{"compound": "La2Cu2As3O", "space_group": "P21/m", "method": "r²SCAN", "elastic tensor component C44 [GPa]": 45.6, "elastic tensor component C55 [GPa]": 45.2, "elastic tensor component C66 [GPa]": 52.2, "elastic tensor component C15 [GPa]": 1.9, "elastic tensor component C25 [GPa]": -2.0, "elastic tensor component C35 [GPa]": -3.0}
{"compound": "Sc4AuCBi", "space_group": "Cmcm", "method": "r²SCAN", "optical absorption per unit volume of a small spherical particle in water between 400 and 700 nm [μm²/μm³]": 14, "optical absorption per unit volume of a small spherical particle in water between 700 and 1350 nm [μm²/μm³]": 6.3}
{"compound": "La8NiAg2", "space_group": "C2/m", "method": "r²SCAN", "shear modulus [GPa]": 12.7, "Young's modulus (Y) [GPa]": 34.1, "Poisson ratio": 0.34, "theoretical density [g/cm³]": 6.88, "bulk modulus [GPa]": 36.4, "universal anisotropy": 1.3}
{"compound": "rhombohedral BaMn2P2O8", "space_group": "#148", "method": "HSE06", "maximum absolute local magnetic moment on Mn (atomic-sphere integration) [μB]": 4.23}
{"compound": "tetragonal Sn4Au3MgBa2", "space_group": "#115", "method": "r²SCAN", "CIE L*": 74, "CIE a*": 1, "CIE 1976 b* coordinate": 0.00, "CIELAB chroma C*": 1}
{"compound": "monoclinic Ga3RuLa6", "space_group": "#14", "method": "r²SCAN", "electronic DOS at the Fermi energy [per eV per atom]": 0.72}
{"compound": "Y5Mn2Te2", "space_group": "Cmcm", "method": "r2SCAN+rVV10", "elastic tensor component C11 [GPa]": 101, "elastic tensor component C12 [GPa]": 35.7, "elastic tensor component C13 [GPa]": 37.8, "elastic tensor component C22 [GPa]": 101, "elastic tensor component C23 [GPa]": 46.8, "elastic tensor component C33 [GPa]": 95.9}
{"compound": "LaPd10Cu2", "space_group": "Fmmm", "method": "r²SCAN", "Im ε_inter at ħω = 3 eV": 15, "Im ε_inter at ħω = 5 eV": 5.7}
{"compound": "C10H16O5", "space_group": "P1", "method": "r2SCAN+rVV10", "volume [Å3/atom]": 8, "measured": "volume = 8.60 Å³/atom (200 K, diffraction)"}
{"compound": "orthorhombic CaN6", "space_group": "#70", "method": "r²SCAN", "energy offset between the first and second valence bands [eV]": 0.00}
{"compound": "tetragonal Au4CuSc", "space_group": "#123", "method": "r²SCAN", "per-atom electron population of the occupied Sc(3d) states": 1.9, "mean energy of the filled scandium 3d states measured from the Fermi level [eV]": -2.96, "per-atom electron population of the occupied Cu(3d) states": 9.8, "mean energy of the filled copper 3d states measured from the Fermi level [eV]": -2.38, "per-atom electron population of the occupied Au(5d) states": 9.7, "mean energy of the filled gold 5d states measured from the Fermi level [eV]": -4.79}
{"compound": "orthorhombic CoCs2Br4Cl2", "space_group": "#71", "method": "r2SCAN+U+rVV10", "per-atom electron population of the occupied Cs(5p) states": 6.0, "mean energy of the filled cesium 5p states measured from the Fermi level [eV]": -6.41, "per-atom electron population of the occupied Co(3d) states": 7.2, "mean energy of the filled cobalt 3d states measured from the Fermi level [eV]": -3.67, "per-atom electron population of the occupied Br(4p) states": 5.4, "mean energy of the filled bromine 4p states measured from the Fermi level [eV]": -1.50}